Calculated properties

DFT-r2SCAN predicts that Sc2BiTe (Pbcm) has an RMS Fermi velocity vF,rms of 4.24 10⁵ m/s, a plasma energy along the a direction of 2.40 eV, a plasma frequency along the b axis of 2.55 eV and a plasma frequency ωp along c of 3.64 eV.

DFT-r2SCAN predicts that Mg4Te3Se (P-4m2) has a computed Eg of 2.80 eV.

r²SCAN+D4 predicts that Bi4GeS4 (P-3m1) (remark: only rough, in a semimetal) has a ratio of the second-largest to the largest principal plasma energy of 1.

DFT-r2SCAN predicts that Ca5Ge3O11 (P-1) has a mean atomic volume of 13.7 A^3/atom. In experiments on it, the volume is 13.60 Å³/atom (diffraction).

phonons alone in r²SCAN, at 300 K predicts that La2Cu7Ga3 (P2/m) has an electron mean free path λ at room temperature (r2SCAN) of 6.5 nm.

r²SCAN+rVV10 gives the (101) surface of ZnZrNb2O8 (P2) a surface energy σ of 1.53 J m⁻².

PBEsol, with HSE06's band energies gives WSe2 (R3m) a percentage of n-type resistivity due to acoustic-phonon scattering, rounded to the nearest 5% of 45 %, an electron transport relaxation time τe of 320 fs, an electron mobility along the highest-mobility axis (full matrix elements) of 1600 cm2/V·s, a magnitude of the Seebeck coefficient at an electron concentration of 10¹⁸ cm⁻³ in that model of 420 uV/K, an electron density-of-states effective mass (HSE06) of 0.89 m_e and a ρ_acoustic/ρ_total for holes, to the nearest 5% of 60 %.

DFT-HSE06 predicts that Nd3NSe3 (Pnma) (remark: 4f levels left out) has a computed minimum vertical gap between the valence and conduction bands of 1.79 eV and a computed SOC-corrected band gap of 1.72 eV.

r²SCAN, harmonic predicts that Zr3SnO8 (I-42m) has a softest optical mode frequency at the Γ point (r2SCAN, negative for an unstable mode) of 44 1/cm, a max. phonon frequency at q = 0 (r2SCAN, without NAC) of 717 1/cm, a softest cell-doubling zone-boundary phonon in r2SCAN (imaginary frequencies given as negative) of -38 1/cm, a phonon ω_min (r2SCAN, negative if imaginary, else 0) of -38 1/cm and a phonon cutoff frequency from r2SCAN of 748 1/cm.

DFT-r2SCAN gives Ti2Ga3Al (I-4m2) a rigidity modulus of 80 GPa and a Young's modulus of elasticity of 195 GPa.

DFT-r2SCAN predicts that Rh7Pd (Fm-3m) has a total magnetic moment per atom of 0.00 μB/atom.

r²SCANh gives chalcopyrite BeSiAs2 a total magnetic moment per atom of 0.00 μB/atom.

DFT-r2SCAN predicts that BaHfN2 (P4/nmm) has a compression modulus of 112 GPa.

r²SCAN+U gives CaCu6O8 (Fm-3m) a compression modulus of 137 GPa.

DFT-r2SCAN predicts that NbVC2 (R-3m) has a computed Eg of 0.00 eV.

DFT-r2SCAN predicts that AgCd2AlS4 (Pmn21) (temperature: 300) has a lattice thermal conductivity along the c axis at room temperature (BTE, r2SCAN) of 1.82 W m⁻¹ K⁻¹.

DFT-r2SCAN predicts that K2AgP (Cmcm) has an enthalpy of formation of -0.45 eV per atom.

r²SCAN, with independent particles predicts that Ag5Au5Zn2 (C2/m) has a film extinction coefficient at 193 nm of 1.27 and a real part of the film's complex refractive index at 193 nm of 1.28.

r²SCAN with the gap of HSE06, with independent particles predicts that YInO3 (P63cm) has a maximum principal index of refraction at λ = 450 nm of 2.04.

DFT-HSE06 gives Tm5Pt2Te2 (Cmce) (remark: 4f moments left out) a total magnetic moment per atom of 0.00 μB/atom.

r²SCAN+rVV10 gives NaSn2P2 (R-3m) a compression modulus of 47 GPa.

Boltzmann equation in r²SCAN gives Al4GeO8 (C2/m) a coherence fraction κC/(κP + κC) at room temperature from r2SCAN BTE calculations of 1.81 %, a lattice thermal conductivity anisotropy ratio κ_max/κ_min at room temperature (BTE, r2SCAN) of 2.54, a 300 K lattice thermal conductivity (LTC) in the lowest-κ direction from r2SCAN Boltzmann transport calculations of 16.24 W m⁻¹ K⁻¹, an average phonon broadening relative to mode frequency at room temperature from the BTE with the r2SCAN functional of 0.83 % and a r²SCAN-calculated mean κph at room temperature of 26.9 W m⁻¹ K⁻¹.

phonons alone in r²SCAN, at 300 K predicts that Zr3NbC4 (Cmmm) (spin-orbit: if heavy) has a phonon contribution to the electrical resistivity at room temperature at the r2SCAN level, with any spin-orbit coupling (SOC) correction included of 19.91 uOhm cm and an electronic mean free path ℓ at room temperature from r²SCAN, with any spin–orbit coupling correction included of 7.7 nm.

Eliashberg theory (on r²SCAN's linear response, with PBEsol's spin-orbit correction) predicts that In2Te (R-3m) (spin-orbit: if heavy) has a r2SCAN superconducting transition temperature from isotropic Eliashberg theory including any spin-orbit correction of 3.1 K, a superconducting transition temperature from anisotropic Eliashberg theory in r2SCAN, including any correction for spin-orbit coupling of 3.3 K, a λep of 0.82, a logarithmic average phonon frequency ω_log of 7.0 meV, a Sommerfeld coefficient γ (r2SCAN, SOC-corrected where applicable) of 4.75 mJ/(mol K²) and a defect-free London length λL calculated with r2SCAN, including the spin-orbit correction if any of 72 nm.

DFT-r2SCAN predicts that Pd2SnSe3 (P-3m1) has a rigidity modulus of 17 GPa and a Young's modulus of elasticity of 47 GPa.

r²SCAN+rVV10 gives BiSc2O2 (I4/mmm) an enthalpy of formation of -2.83 eV per atom.

DFT-r2SCAN predicts that TiSi2O6 (P42/mnm) has a total magnetic moment per atom of 0.00 μB/atom.

DFT-r2SCAN predicts that Mn6Co6Ga3Ge (R3m) has a max. atomic moment of 3.37 Bohr magnetons, a saturation magnetisation μ_0M_s of 0.79 T, a magnitude of the spin polarisation of the Fermi-level density of states of 79 % and an energy gain of the FM state over the most stable alternative spin configuration of -74 meV per magnetic atom.

r²SCAN+rVV10 gives the Sc5Rh4Si6(013) surface (Immm) a surface energy σ of 2.01 J m⁻².

AMSET (r²SCAN's bands fitted to HSE06's, with spin-orbit coupling) gives Zn2TeSe (P-4m2) (temperature: 300, bands: hse06, carriers: electrons, doping: 19) an AMSET thermopower at n = 10¹⁹ cm⁻³ and T = 300 K of -101 uV/K, a peak n-type thermoelectric power factor S²σ at room temperature from AMSET of 6.8 μW/(cm K²), an n-type PF_max at room temperature (AMSET, best axis) of 7.1 μW/(cm K²), an n-type power factor anisotropy at room temperature (AMSET, best-axis peak over worst-axis value at the same doping) of 1.1 and a peak n-type ZT at room temperature with an assumed lattice thermal conductivity of 0.17.

DFT-r2SCAN gives CaHfO3 (R3c) an enthalpy of formation of -3.64 eV per atom. Experimentally, CaHfO3 (Pnma) has a formation enthalpy of -425.1 kcal/mol (298 K).

DFT-r2SCAN predicts that LaAu9Zn3 (C2/m) has a mean atomic volume of 18.2 A^3/atom.